1. Sc6MoO12 (space group R-3), temperature: 300: Boltzmann equation in PET-MAD, on a structure that the potential relaxed and DFT didn't mean lattice thermal conductivity at 300 K by the Boltzmann equation in a learned potential 4.28 W/(m K), lattice thermal conductivity in its best direction at 300 K by the Boltzmann equation in a learned potential 6.01 W/(m K), lattice thermal conductivity in its worst direction at 300 K by the Boltzmann equation in a learned potential 3.42 W/(m K), ratio of the best direction's lattice thermal conductivity to the worst's at 300 K by the Boltzmann equation in a learned potential 1.76, mean lattice thermal conductivity with one isotope of each element at 300 K by the Boltzmann equation in a learned potential 4.29 W/(m K), mean width of the phonons, as a share of their frequency, at 300 K by the Boltzmann equation in a learned potential 3.6 %
2. O2-lithium cobalt oxide (space group P6_3mc), temperature: 300: Boltzmann equation in PET-MAD, on a structure that the potential relaxed and DFT didn't mean lattice thermal conductivity at 300 K by the Boltzmann equation in a learned potential 20.04 W/(m K), lattice thermal conductivity in its best direction at 300 K by the Boltzmann equation in a learned potential 27.09 W/(m K), lattice thermal conductivity in its worst direction at 300 K by the Boltzmann equation in a learned potential 5.95 W/(m K), ratio of the best direction's lattice thermal conductivity to the worst's at 300 K by the Boltzmann equation in a learned potential 4.56, mean lattice thermal conductivity with one isotope of each element at 300 K by the Boltzmann equation in a learned potential 20.34 W/(m K), mean width of the phonons, as a share of their frequency, at 300 K by the Boltzmann equation in a learned potential 2.0 % [lab value: LiCoO2 (R-3m): thermal conductivity 4 W/(m K) (polycrystal, 280 K, steady-state)]
3. CeOs4As12 (space group Im-3), temperature: 300: Boltzmann equation in PET-OMat, on a structure that the potential relaxed and DFT didn't mean lattice thermal conductivity at 300 K by the Boltzmann equation in a learned potential 4.54 W/(m K), lattice thermal conductivity in its best direction at 300 K by the Boltzmann equation in a learned potential 4.54 W/(m K), lattice thermal conductivity in its worst direction at 300 K by the Boltzmann equation in a learned potential 4.54 W/(m K), ratio of the best direction's lattice thermal conductivity to the worst's at 300 K by the Boltzmann equation in a learned potential 1.00, mean lattice thermal conductivity with one isotope of each element at 300 K by the Boltzmann equation in a learned potential 4.55 W/(m K), mean width of the phonons, as a share of their frequency, at 300 K by the Boltzmann equation in a learned potential 1.0 %
4. Li4BN5 (space group P4/mmm), temperature: 300: Boltzmann equation in PET-MAD (on a structure that the potential relaxed and DFT didn't) mean lattice thermal conductivity at 300 K by the Boltzmann equation in a learned potential 4.70 W/(m K), lattice thermal conductivity in its best direction at 300 K by the Boltzmann equation in a learned potential 5.30 W/(m K), lattice thermal conductivity in its worst direction at 300 K by the Boltzmann equation in a learned potential 3.60 W/(m K), ratio of the best direction's lattice thermal conductivity to the worst's at 300 K by the Boltzmann equation in a learned potential 1.48, mean lattice thermal conductivity with one isotope of each element at 300 K by the Boltzmann equation in a learned potential 4.80 W/(m K), mean width of the phonons, as a share of their frequency, at 300 K by the Boltzmann equation in a learned potential 5.5 %
5. NaYAs4O12 (space group P-31m), temperature: 300: Boltzmann equation in PET-MAD, on a structure that the potential relaxed and DFT didn't mean lattice thermal conductivity at 300 K by the Boltzmann equation in a learned potential 8.28 W/(m K), lattice thermal conductivity in its best direction at 300 K by the Boltzmann equation in a learned potential 11.93 W/(m K), lattice thermal conductivity in its worst direction at 300 K by the Boltzmann equation in a learned potential 1.00 W/(m K), ratio of the best direction's lattice thermal conductivity to the worst's at 300 K by the Boltzmann equation in a learned potential 11.91, mean lattice thermal conductivity with one isotope of each element at 300 K by the Boltzmann equation in a learned potential 8.29 W/(m K), mean width of the phonons, as a share of their frequency, at 300 K by the Boltzmann equation in a learned potential 1.3 %
6. CaZn2P2 (space group P-3m1), temperature: 300: Boltzmann equation in PET-MAD, on a structure that the potential relaxed and DFT didn't mean lattice thermal conductivity at 300 K by the Boltzmann equation in a learned potential 6.55 W/(m K), lattice thermal conductivity in its best direction at 300 K by the Boltzmann equation in a learned potential 7.19 W/(m K), lattice thermal conductivity in its worst direction at 300 K by the Boltzmann equation in a learned potential 5.28 W/(m K), ratio of the best direction's lattice thermal conductivity to the worst's at 300 K by the Boltzmann equation in a learned potential 1.36, mean lattice thermal conductivity with one isotope of each element at 300 K by the Boltzmann equation in a learned potential 6.82 W/(m K), mean width of the phonons, as a share of their frequency, at 300 K by the Boltzmann equation in a learned potential 2.2 % [lab value: thermal conductivity 3.3 W/(m K) (295 K, experimental lattice thermal conductivity)]
7. RuPSe (space group P2_1/c), temperature: 300: Boltzmann equation in PET-MAD, on a structure that the potential relaxed and DFT didn't mean lattice thermal conductivity at 300 K by the Boltzmann equation in a learned potential 23.67 W/(m K), lattice thermal conductivity in its best direction at 300 K by the Boltzmann equation in a learned potential 26.06 W/(m K), lattice thermal conductivity in its worst direction at 300 K by the Boltzmann equation in a learned potential 20.1 W/(m K), ratio of the best direction's lattice thermal conductivity to the worst's at 300 K by the Boltzmann equation in a learned potential 1.30, mean lattice thermal conductivity with one isotope of each element at 300 K by the Boltzmann equation in a learned potential 25.91 W/(m K), mean width of the phonons, as a share of their frequency, at 300 K by the Boltzmann equation in a learned potential 0.3 %
8. Cs2Cu2TiSe4 (space group P4_2/mcm), temperature: 300: Boltzmann equation in PET-MAD, on a structure that the potential relaxed and DFT didn't mean lattice thermal conductivity at 300 K by the Boltzmann equation in a learned potential 1.16 W/(m K), lattice thermal conductivity in its best direction at 300 K by the Boltzmann equation in a learned potential 1.31 W/(m K), lattice thermal conductivity in its worst direction at 300 K by the Boltzmann equation in a learned potential 0.87 W/(m K), ratio of the best direction's lattice thermal conductivity to the worst's at 300 K by the Boltzmann equation in a learned potential 1.51, mean lattice thermal conductivity with one isotope of each element at 300 K by the Boltzmann equation in a learned potential 1.18 W/(m K), mean width of the phonons, as a share of their frequency, at 300 K by the Boltzmann equation in a learned potential 2.8 %
9. NaTaWS4 (space group Pmma), temperature: 300: Boltzmann equation in PET-MAD, on a structure that the potential relaxed and DFT didn't mean lattice thermal conductivity at 300 K by the Boltzmann equation in a learned potential 9.39 W/(m K), lattice thermal conductivity in its best direction at 300 K by the Boltzmann equation in a learned potential 13.87 W/(m K), lattice thermal conductivity in its worst direction at 300 K by the Boltzmann equation in a learned potential 0.87 W/(m K), ratio of the best direction's lattice thermal conductivity to the worst's at 300 K by the Boltzmann equation in a learned potential 15.99, mean lattice thermal conductivity with one isotope of each element at 300 K by the Boltzmann equation in a learned potential 9.61 W/(m K), mean width of the phonons, as a share of their frequency, at 300 K by the Boltzmann equation in a learned potential 1.0 %
10. NaLuO2 (space group R-3m), temperature: 300: Boltzmann equation in PET-MAD (on a structure that the potential relaxed and DFT didn't) mean lattice thermal conductivity at 300 K by the Boltzmann equation in a learned potential 9.50 W/(m K), lattice thermal conductivity in its best direction at 300 K by the Boltzmann equation in a learned potential 12.10 W/(m K), lattice thermal conductivity in its worst direction at 300 K by the Boltzmann equation in a learned potential 4.40 W/(m K), ratio of the best direction's lattice thermal conductivity to the worst's at 300 K by the Boltzmann equation in a learned potential 2.77, mean lattice thermal conductivity with one isotope of each element at 300 K by the Boltzmann equation in a learned potential 9.50 W/(m K), mean width of the phonons, as a share of their frequency, at 300 K by the Boltzmann equation in a learned potential 2.7 %
11. lanthanum oxytelluride (space group I4/mmm), temperature: 300: Boltzmann equation in PET-MAD, on a structure that the potential relaxed and DFT didn't mean lattice thermal conductivity at 300 K by the Boltzmann equation in a learned potential 9.13 W/(m K), lattice thermal conductivity in its best direction at 300 K by the Boltzmann equation in a learned potential 11.28 W/(m K), lattice thermal conductivity in its worst direction at 300 K by the Boltzmann equation in a learned potential 4.83 W/(m K), ratio of the best direction's lattice thermal conductivity to the worst's at 300 K by the Boltzmann equation in a learned potential 2.33, mean lattice thermal conductivity with one isotope of each element at 300 K by the Boltzmann equation in a learned potential 9.32 W/(m K), mean width of the phonons, as a share of their frequency, at 300 K by the Boltzmann equation in a learned potential 1.4 %
12. scandium aluminate (space group R-3), temperature: 300: Boltzmann equation in PET-MAD (on a structure that the potential relaxed and DFT didn't) mean lattice thermal conductivity at 300 K by the Boltzmann equation in a learned potential 15.00 W/(m K), lattice thermal conductivity in its best direction at 300 K by the Boltzmann equation in a learned potential 15.50 W/(m K), lattice thermal conductivity in its worst direction at 300 K by the Boltzmann equation in a learned potential 14.7 W/(m K), ratio of the best direction's lattice thermal conductivity to the worst's at 300 K by the Boltzmann equation in a learned potential 1.05, mean lattice thermal conductivity with one isotope of each element at 300 K by the Boltzmann equation in a learned potential 15.00 W/(m K), mean width of the phonons, as a share of their frequency, at 300 K by the Boltzmann equation in a learned potential 1.4 %